First-principles data

crystal  space group  case  theory  volume per atom [Å^3/atom]  measured
Bi4Cu2Ba  Cmmm, orthorhombic  -  r2SCAN+D3(BJ)  27.9  -
MgSn2ZnO4  Imm2  -  SevenNet-l3i5+D3(BJ) (machine-learned potential)  16.8  -
GaAu5P  P4/mmm, tetragonal  -  optB88-vdW  18.5  -
Bi2Ti2MgHf  I4mm, tetragonal  -  vdW-DF-C09  22.2  -
Al9CoRuTa  R3, rhombohedral  -  PET-OMat-S (machine-learned potential)  15.1  -
Cu12Ga3Ge  Fmm2  -0.5% biaxial strain in the (100) plane  MACE-MPA-0 (machine-learned potential)  12.6  -
Cd5SnSe4Te2  Pmm2  -  r²SCAN  25.9  -
L10 IrTi  -  -2.4% uniaxial strain along [001]  vdW-DF-cx  14.6  unstrained IrTi (P4/mmm): volume = 15.21 Å³/atom (diffraction)
CrS (chromous sulfide)  P63/mmc, hexagonal  -1.2% biaxial strain in the (0001) plane  r²SCAN  15.0  unstrained CrS (P63/mmc): volume = 14.81 Å³/atom (diffraction)
WAs  Cmcm, orthorhombic  -  r2SCAN+SOC  15.9  -
Pt3Ta2  Cmcm, orthorhombic  -  r²SCAN  16.3  -
ordered In0.25Al0.75P  Amm2, orthorhombic  -2% biaxial strain in the (100) plane  GGA-PBEsol  21.0  -
MgSiCl6  R-3, rhombohedral  -  PET-MAD-S 1.6 (machine-learned potential)  21.1  -
AlWO4  Cmmm, orthorhombic  -  r2SCAN+rVV10  9.8  AlWO4 (C2/m): volume = 9.78 Å³/atom (diffraction)
FeTi2LaO6  R3, rhombohedral  -  GGA-PBEsol  11.2  -
AuMgP  P63/mmc, hexagonal  at 12 GPa  GGA-PBEsol  15.9  -
Si5CSn4  R3m, rhombohedral  +1% biaxial strain in the (11-20) plane  GFN1-xTB (tight binding)  23.1  -
YIn4  P21/m  -  PET-OMat-S (machine-learned potential)  25.7  -
CuMo5  C2/m, monoclinic  -  GGA-PBEsol  14.9  -
Al2Se3 (dialuminum triselenide)  I41md, tetragonal  -  PET-OMAD-S (machine-learned potential)  27.3  Al2Se3 (Cc): volume = 24.63 Å³/atom (diffraction)
ordered Si0.125Ge0.875  P-4m2, tetragonal  -  r²SCAN  22.4  -
AlB2N3  P-6m2  -  r2SCAN+rVV10  10.5  -
L12-ordered Pt3Co  -  spins parallel  LDA  13.8  Pt3Co (Pm-3m): volume = 14.06 Å³/atom (diffraction)
Ca2RuPtO6  C2/m  -  PET-OMat-S (machine-learned potential)  11.6  -
Ru2LaSi  Cmcm, orthorhombic  -  GGA-PBEsol  18.5  -
HgBe3S4  P-43m, cubic  -  MS-PBEl  17.2  -
face-centered cubic argon  -  -  HSE06+D3  42.7  -
C8H9NOS  P-1, triclinic  -  r2SCAN+D3(BJ)  9.7  volume = 10.35 Å³/atom (223 K, diffraction)
WCr2PtC  P4/mmm  -  r²SCAN  12.7  -
In2Pb2S3Po2  P-3m1, trigonal  -  rev-vdW-DF2  28.3  -
Pb2ScPO6  P4/mmm, tetragonal  -  GGA-PBEsol  11.9  -
ZnO  P3m1  +2.4% biaxial strain in the (0001) plane  PET-OMAD-S (machine-learned potential)  12.1  unstrained ZnO (P63mc): volume = 11.90 Å³/atom (298 K, diffraction)